First-principles data

We ran TM on TaPd2 (I4/mmm, no. 139) and found that its calculated band gap is 0.00 eV.
When Li2Ba2PAs (P-6m2, no. 187) is calculated with PBEsol, the elastic constant C13 is 25.33 GPa, the elastic constant C33 is 63.23 GPa, the elastic constant C44 is 32.16 GPa, the Poisson's ratio (Hill average) is 0.207, the longitudinal speed of sound in a polycrystal is 4.354 km/s and the transverse speed of sound in a polycrystal is 2.647 km/s.
When TaNbSi2C4 (P3m1, no. 156) is calculated with PET-OMAD-S (machine-learned potential), the volume is 12.2 Å³/atom.
We ran MACE-MPA-0 (machine-learned potential) on CaAg2 (Imma, no. 74) ((010) in-plane biaxial strain of +3%) and found that its lowest optical phonon at the zone centre (negative if imaginary) is 51.24 cm⁻¹.
When Mg2TaN3 (Cmc21, no. 36) is calculated with r²SCAN+SOC (remark: doubtful: it includes the strain energy of another functional's geometry), the energy relative to the C2/c structure is 51.26 meV/atom.
When TaNb3Pt (Cm) is calculated with PET-OMat-S (machine-learned potential), the volume is 17.6 Å³/atom.
We ran BLYP on NiCu2Si (I4/mmm, no. 139) and found that its volume is 12.3 Å³/atom.
When Li2AgAsS4 (I-42m) is calculated with PET-MAD-S 1.6 (machine-learned potential), the shear modulus (Hill average) is 14.54 GPa, the Young's modulus (Hill average) is 38.83 GPa, the elastic constant C11 is 54.78 GPa, the elastic constant C12 is 38.83 GPa, the elastic constant C13 is 32.10 GPa and the elastic constant C33 is 44.21 GPa.
When La3AlO (Pm-3m, no. 221) is calculated with PBEsol, the phonon-limited resistivity at 300 K is 19.8 μΩ cm.
We ran PBEsol on YIn4N5 (I-4m2, no. 119) and found that its bulk modulus is 130 GPa.
When CdGeN2 (I-42d, no. 122) is calculated with HSE06, the lattice constant a is 4.901 Å, the lattice constant c is 8.656 Å, the density is 6.807 g/cm³, the mean distance to the nearest neighbour is 1.961 Å and the mean distance from Ge to its 4 nearest neighbours is 1.861 Å.
When CV2 (P-3m1, no. 164) (uniaxially strained by +3% along [0001]) is calculated with HSE12, the density of states within about 0.2 eV of the Fermi level is 0.245 states/eV per atom, the energy relative to the unstrained cell is 13.43 meV/atom and the uniaxial stress, positive in tension is 12.34 GPa.
We ran r2SCAN on ScCuOTe (P4/nmm, no. 129) (remark: without LO-TO splitting) and found that its highest zone-center phonon frequency is 520 cm-1.
We ran PBEsol on LiScAuIn (F-43m, no. 216) and found that its volume is 17.6 Å³/atom.
When Cd4S3Te (P3m1, no. 156) is calculated with r2SCAN, the calculated smallest direct gap is 0.296 eV.
When unstrained CuAlO2 (P63/mmc) is measured, the volume is 9.99 Å³/atom (diffraction). We ran r2SCAN on 2H-CuAlO2 (P63/mmc) (-3.6% biaxial strain in the (11-20) plane) and found that its volume is 9.4 Å³/atom.
When Sr2PdPtCd6 (Amm2) is calculated with PET-OMAD-S (machine-learned potential), the volume is 23.9 Å³/atom.
We ran EV93 on Ca4Cl5F3 (Pm, no. 6) and found that its mean electronic relative permittivity is 2.833 and its long-wavelength refractive index (mean over directions) is 1.683.
When MgTlO6I (P312, no. 149) is calculated with r²SCAN+rVV10, the formation energy is -1.18 eV/atom.
When Ta3AlC2 MAX phase (P = 16 GPa) is calculated with r2SCAN, the lowest optical phonon at the zone centre (negative if imaginary) is 55.97 cm⁻¹.
When Cu2GaPSe4 (I-42m, no. 121) is calculated with PET-OMat-S (machine-learned potential) (remark: without LO-TO splitting), the highest zone-center phonon frequency is 229 cm-1.
When SrLi2Al3 (P6/mmm, no. 191) is calculated with SG4, the volume is 20.1 Å³/atom.
We ran CHGNet 0.3.0 (machine-learned potential) on Mg3Zn2S3Se2 (R3m) (at 2 GPa) and found that its volume is 22.6 Å³/atom.
We ran PBEsol on Cu2PSe4 (I-42m, no. 121) and found that its lowest optical phonon at the zone centre (negative if imaginary) is 65.92 cm⁻¹, its resistivity from phonons at 300 K (in the basal plane) is 111.7 μΩ cm, its resistivity from phonons at 300 K (along c) is 98.45 μΩ cm, its electron-phonon coupling constant λ is 0.648 and its electrons' mean free path at 300 K is 1.945 nm.